Calculated properties

| Crystal | Space group | Case | Functional | Remark | Result | expt. |
|---|---|---|---|---|---|---|
| NbNaO₃ | R3m | +1.6% isotropic strain within the (0001) plane | r2SCAN meta-GGA | - | energy relative to the unstrained structure 5.224 meV/atom; average in-plane stress (tensile positive) 4.294 GPa | - |
| MgGeO₃ | C2/m | +2% isotropic strain within the (001) plane | rigid-ion Morse (force field) | - | atomic volume 11.4 Å³ per atom | unstrained MgGeO3 (C2/c): volume 10.88 Å³/atom (293 K, diffraction) |
| LaB₆ | Pm3̄m | +0.75% strain applied along the [001] axis | r2SCAN meta-GGA | - | D_calc 4.694 g cm⁻³; mean NN distance 1.863 Å; shortest La–neighbor distance in the first coordination shell 3.052 Å; longest La bond length in the first coordination shell 3.061 Å; average lateral strain -0.033 % | unstrained LaB6 (CaB6 type, Pm-3m): density 4.7096 g/cm³ (single crystal) |
| CoSnSb2 | R3m | - | DFT-LDA | - | DOS within ~0.2 eV of E_F 0.847 states/eV per atom; mean carrier speed at the Fermi energy 4.021 10⁵ m/s | - |
| ReY₂O₅ | P4/n | - | r2SCAN+D3(BJ) | - | reciprocal of the direction-averaged inverse hole effective mass 1.766 m0 | - |
| TaY₂AsO₈ | Cm | -2% isotropic strain within the (100) plane | DFT (PBE) | - | longest O bond length in the first coordination shell 2.307 Å; strain perpendicular to the (100) plane 2.485 % | - |
| fcc Cu | - | - | GFN1-xTB (tight binding) | - | atomic volume 14.0 Å³ per atom | volume 11.79 Å³/atom (293 K, diffraction) |
| Re4S3Se5 | Cm | - | DFT-LDA | doubtful: it includes the strain energy of another functional's geometry | E_f -0.36 eV/atom | - |
| wurtzite GaN | - | +2% isotropic strain within the (0001) plane | DFT-LDA | - | electron effective mass m* 0.16 m0 | unstrained GaN (P63mc): electron mass 0.2 m_e |
| MnCdO₃ | I4/mcm | - | DFT (PBE) | doubtful | electron effective mass m* 0.45 m0 | - |
| BeBrCl | Pbam | -1% strain applied along the [001] axis | PBE+D3(BJ) | - | electron effective mass m* 0.60 m0 | - |
| Sr2ZrSnO6 | P4/mcc | - | DFT (PBEsol) | - | energy relative to the I4/m ordering 7.717 meV/atom | - |
| 19H-SiC | P3m1 | - | DFT (PBEsol) | - | E_f -0.27 eV/atom | SiC (phase not stated): formation enthalpy -15 kcal/mol (298 K) |
| 1T-FeCl₂ | - | at the lattice parameters of FeBr₂ | DFT (PBE) | - | DOS within ~0.2 eV of E_F 1.046 states/eV per atom; mean carrier speed at the Fermi energy 1.163 10⁵ m/s; spin polarization around the Fermi energy -100 %; largest on-site spin moment 3.560 μB | unstrained FeCl2 (hexagonal, R-3m): ordered moment 4.4 μB (for Fe, neutron diffraction) |
| BTaC₂ | P6₃mc | - | DFT (PBEsol) | - | atomic volume 10.3 Å³ per atom | - |
| AuCu₂Ag | P3m1 | -1.2% isotropic strain within the (101̄0) plane | DFT-LDA | - | DOS within ~0.2 eV of E_F 0.282 states/eV per atom; mean carrier speed at the Fermi energy 11.66 10⁵ m/s | - |
| NiCuO₄ | - | 2D slab, isotropic in-plane strain of +3% | DFT (PBEsol) | - | mean NN distance 1.869 Å; z_max − z_min of the atomic positions 1.910 Å; shortest Ni–neighbor distance in the first coordination shell 1.855 Å; longest Ni bond length in the first coordination shell 1.874 Å | - |
| NiPtSi | P6₃/mmc | pressurized to 10 GPa | DFT (PBE) | - | D(E_F) 0.512 states/eV per atom | - |
| ordered SrHf₀.₅Ti₀.₅O₃ | Amm2 | - | vdW-DF-cx | doubtful: it includes the strain energy of another functional's geometry | E_f -3.66 eV/atom | - |
| Pb4SSeTe2 | Pm | - | rSCAN | doubtful | reciprocal of the direction-averaged inverse hole effective mass 0.164 m0 | - |
| MoTiHf₂Si₄ | Pmmm | - | DFT (PBE) | - | atomic volume 16.0 Å³ per atom | - |
| Ca₂BaF₆ | P3̄m1 | - | DFT (PBEsol) | - | a 4.042 Å; unit-cell parameter c 19.61 Å; D_calc 3.967 g cm⁻³; mean NN distance 2.369 Å | - |
| V₃NbO₈ | Cmmm | +2.25% [001]/[100] shear strain | SCAN | - | DOS within ~0.4 eV of E_F 0.338 states/eV per atom; spin polarization around the Fermi energy 99.92 %; largest on-site spin moment 1.355 μB; energy relative to the unstrained structure 0.519 meV/atom; τ 1.568 GPa | - |
| NiPtGe₂ | Pmc2₁ | -2.4% strain applied along the [010] axis | PET-OMat-S (machine-learned potential) | - | atomic volume 15.1 Å³ per atom | - |